Calculated properties

SiGe (#187); revPBE; theoretical electronic band gap: 0.5 eV; vs lab value: Si0.5Ge0.5 (alloy, amorphous): optical gap = 1.45 eV (film, hydrogenated a-Si,Ge:H, about 50 at.% Ge, glow discharge, Tauc plot)
hexagonal Na3Bi (P63/mmc); DFT-PBEsol; minimum optical phonon frequency ω$_{min}$ at the Γ point (imaginary modes negative): 34.21 cm⁻¹
Ga$_3$P$_2$As (#8); GFN1-xTB (tight binding); mean atomic volume: 23 Å3/atom
BaSrHgAs$_2$ (#156), [1$\bar{1}$00] axis strained uniaxially by +4.5%; PET-MAD-S 1.6 (machine-learned potential); mean atomic volume: 31 Å3/atom
pyrochlore Lu$_2$Zr$_2$O$_7$; DFT-PBEsol; conduction-band effective mass: 0.54 m_0
HfSnS4 (P21/m); DFT-PBEsol (remark: without LO-TO splitting); top zone-centre optical mode: 331 cm⁻¹
CsMn$_2$P$_2$ (#139); MACE-MPA-0 (machine-learned potential); mean atomic volume: 21 Å3/atom; vs lab value: volume = 23.87 Å³/atom (diffraction)
TaWCo$_6$ (#187); optB88-vdW; theoretical electronic band gap: 0.0 eV
SbBP$_2$ (#115); DFT (LDA); mean atomic volume: 17 Å3/atom
YNbInC (P63mc); SevenNet-0 (machine-learned potential) (remark: without LO-TO splitting); top zone-centre optical mode: 454 cm⁻¹
TiV$_3$Co$_4$Si$_4$ (#6), [100] axis strained uniaxially by -1.6%; DFT (LDA); DOS near E$_F$ (about ±0.4 eV): 0.785 states/eV per atom
LaNi$_5$ (#191), with the lattice vectors of LuNi$_5$; DFT-PBEsol; average nearest-neighbour interatomic distance: 2.443 Å; mean bond length between the La site and its 18 nearest neighbours: 2.967 Å
NaSb (#123), ε$_{biax}$ = +2% in the (001) plane, all other strains zero; WC; DOS near E$_F$ (about ±0.2 eV): 0.340 states/eV per atom; average electron speed at the Fermi level: 11.27 10⁵ m/s
CuAu-ordered InGaP$_2$; revPBE; theoretical direct band gap: 1.089 eV; vs lab value: InGaP2 (alloy, F-43m): band gap = 1.9 eV (295 K)
InGaN2 (P-4m2); MACE-MPA-0 (machine-learned potential); mean atomic volume: 14 Å3/atom
NbO2 (I41/a); PBE0@PBE; theoretical electronic band gap: 1.7 eV; vs lab value: NbO2 (distorted rutile, body-centred tetragonal, I41/a): band gap = 0.88 eV (film, resistance versus temperature)
2H delafossite AgInO$_2$, ε$_{biax}$ = -3% in the (0001) plane, all other strains zero; PET-OMAD-S+D3(BJ) (machine-learned potential) (remark: without LO-TO splitting); top zone-centre optical mode: 701 cm⁻¹; vs lab value: unstrained AgInO2 (3-layer polytype, R-3m): highest zone-centre phonon = 614 cm⁻¹ (powder, Raman)
MnO2 (P42nm), +1% uniaxial strain along [110], other dimensions held; PBE0; magnetic moment per atom: 0.0 Bohr magnetons per atom
AuSn$_8$Sb (#21); r²SCAN+rVV10 (remark: doubtful); DOS near E$_F$ (about ±0.2 eV): 0.513 states/eV per atom
delta-WN, +1.2% isotropic strain within the (0001) plane; PET-MAD-S 1.6 (machine-learned potential); mean atomic volume: 10 Å3/atom; vs lab value: unstrained WN (P-6m2): volume = 10.23 Å³/atom (diffraction)
MgCrO$_4$ (#63), [001] axis strained uniaxially by -1%; DFT-PBEsol; maximum first-shell bond length around magnesium: 2.091 Å; mean transverse strain ε$_{trans}$: 0.181 %
La4Rh3 (I-43d), +0.5% biaxial strain in the (110) plane; DFT (r2SCAN); D$_{calc}$: 7.879 g/cm³; average nearest-neighbour interatomic distance: 2.840 Å; min. La–1NN distance: 2.837 Å; maximum first-shell bond length around lanthanum: 2.855 Å; strain component in the direction normal to (110): -0.578 %
ZrSc5N6 (C2/m); PET-OMat-S (machine-learned potential); Hill shear modulus: 158.8 GPa; VRH-averaged elastic modulus E: 378.4 GPa; ν$_{VRH}$: 0.191; longitudinal sound velocity v$_l$ (polycrystalline): 9.341 km s⁻¹; aggregate shear-wave velocity V$_S$: 5.772 km s⁻¹; elastic Debye temperature θ$_D$: 837.0 K
PtCuAl$_2$ (#123); DFT (r2SCAN) (remark: without LO-TO splitting); top zone-centre optical mode: 319 cm⁻¹